r²SCAN run on ZrTi3 [P6/mmm] finished: bulk elastic modulus = 99 GPa
r²SCAN run on AlWO4 [C2/m, #12], temperature: 300 finished: lattice contribution to the c-axis thermal conductivity at 300 K from Boltzmann transport theory at the r2SCAN level = 27.26 W/m-K
r2SCAN+rVV10 run on ordered ZnIn3.75Ga0.25ON4 [P1, #1], (110) slab finished: surface energy σ = 1.46 J/m^2
r²SCAN run on Ba3Mg6Bi5Sb [P-3m1] finished: net magnetization = 0.00 Bohr magnetons per atom
r2SCAN+rVV10 run on Zn3Sn2P4Te [I-4m2, #119], (001) slab (remark: may be polar) finished: surface energy σ = 1.57 J/m^2
r2SCAN+rVV10 run on Y3Bi2Te3 [P4/nmm, #129] finished: formation energy per atom = -1.31 eV per atom
HSE06 run on Cs2Hg2ZnSnSb4 [Pmn21] finished: net magnetization = 0.00 Bohr magnetons per atom
r2SCAN+rVV10 run on ordered Hg0.4Zn0.6Se [C2, #5] finished: bulk elastic modulus = 62 GPa
Boltzmann equation in r2SCAN+rVV10 run on Cd8Te7Se [F-43m] finished: ratio of largest to smallest principal lattice thermal conductivity at 300 K from the phonon Boltzmann equation at the r²SCAN level = 1.00, lattice contribution to the thermal conductivity along the least conducting axis at 300 K, calculated by solving the BTE with the r²SCAN functional = 3.76 W/m-K, average frequency-normalised phonon linewidth at 300 K (Boltzmann transport, r2SCAN) = 2.85 %, BTE-calculated mean phonon thermal conductivity κph at 300 K using the r²SCAN functional = 3.76 W/m-K
AMSET without the carriers' screening of phonons (r2SCAN's bands fitted to HSE06's, with spin-orbit coupling) run on Cu2ZnSiSe2S2 [C2, #5] finished: μe (AMSET, 600 K) = 138 cm2/V·s, maximum n-type power factor at 600 K (AMSET) = 5.8 μW/(cm K²), Seebeck coefficient calculated with AMSET at 600 K and an electron concentration of 10¹⁹ cm⁻³ = -193 μV K⁻¹, maximum n-type thermoelectric figure of merit at 600 K for an assumed κL = 0.28, μe (AMSET, 600 K, second-best axis) = 143 cm2/V·s, inverse electron lifetime due to polar phonons in the impurity-free crystal at 600 K = 53.1 per ps
the Bethe-Salpeter equation (on r2SCAN's bands) run on KSbS2 [C2/c, #15] finished: Eb^BSE (lowest singlet exciton) = 0.309 eV, energy offset ΔE of the lowest optically bright exciton from the lowest singlet state = 153 meV, E(first non-dark singlet) − E(S1) = 153 meV, first bright exciton's total oscillator strength = 0.34 per nm³, lowest bright exciton oscillator strength for optimally polarised light = 1.0 per nm³, singlet–triplet exchange splitting of the lowest exciton = 131.4 meV
Meep, on r2SCAN run on SnTaS2 [P-6m2, #187], gap: HSE06, wavelength: 248, period: 100, width: 30, height: 120 finished: wire-grid PER at 248 nm = 38.7 dB, wire grid polarizer transmission (248 nm) = 48 %
r²SCAN run on Ti2W3Re2Os [R-3m, #166], (11-23) slab finished: surface energy σ = 3.65 J/m^2
MPB, on r2SCAN+rVV10 with the gap of HSE06 run on Ga3Al6Sb5As4 [Imm2, #44] (remark: the shortest wavelength that was tried) finished: shortest anomalous-dispersion wavelength λ_min of a waveguide = 1270 nm
r²SCAN run on CoNi2Ga7 [I4/mmm, #139], (321) slab, spin-unpolarized finished: surface energy σ = 1.24 J/m^2
AMSET without the carriers' screening of phonons (r2SCAN's bands fitted to HSE06's, with spin-orbit coupling) run on CsInSb3As [P1, #1], temperature: 600, bands: hse06, carriers: electrons, doping: 19 finished: ratio of POP to total scattering rate for electrons in the pristine crystal at T = 600 K = 86 %, inverse electron lifetime due to polar phonons in the impurity-free crystal at 600 K = 94.6 per ps, Seebeck coefficient calculated with AMSET at 600 K and an electron concentration of 10¹⁹ cm⁻³ = -463 μV K⁻¹
r²SCAN run on RuRhAl4 [P4/mmm, #123] finished: majority-minus-minority spin polarisation of the current = 0.00 %, smallest principal value of the plasma frequency tensor = 2.40 eV, plasma frequency maximized over polarization directions = 2.48 eV, resistivity–MFP product = 27.9 10⁻¹⁶ Ω m², best-axis ρλ product = 27.5 10⁻¹⁶ Ω m², highest ρλ among the transport axes = 28.9 10⁻¹⁶ Ω m²
PBEsol, Reuss's bound at 300 K run on beta-Ga2O3 [C2/m, #12] finished: BR (300 K, PBEsol) = 163.4 GPa; vs observed: bulk modulus = 182.6 GPa (single crystal, resonant ultrasound spectroscopy)
r²SCAN run on TiIrBe2 [Fm-3m, #225] finished: formation energy per atom = -0.60 eV per atom
PBEsol run on Ta2Zn3Al14Ge [R-3m] finished: density = 5.27 g/cc, E_compound − E_competing phases = 103 meV per atom, density of states at the Fermi energy = 0.40 per eV per atom
r2SCAN+D4 run on HfTeO4 [Pca2_1, #29] finished: formation energy per atom = -2.43 eV per atom
r²SCAN run on ScNb2 [P-3m1, #164] finished: bulk elastic modulus = 117 GPa
PBEsol run on Pr23Os7Tl4 [P6_3mc, #186] (remark: 4f moments left out) finished: net magnetization = 0.00 Bohr magnetons per atom
r2SCAN+U run on YCu2O4 [C2/c, #15] finished: density = 6.11 g/cc, E_compound − E_competing phases = -43 meV per atom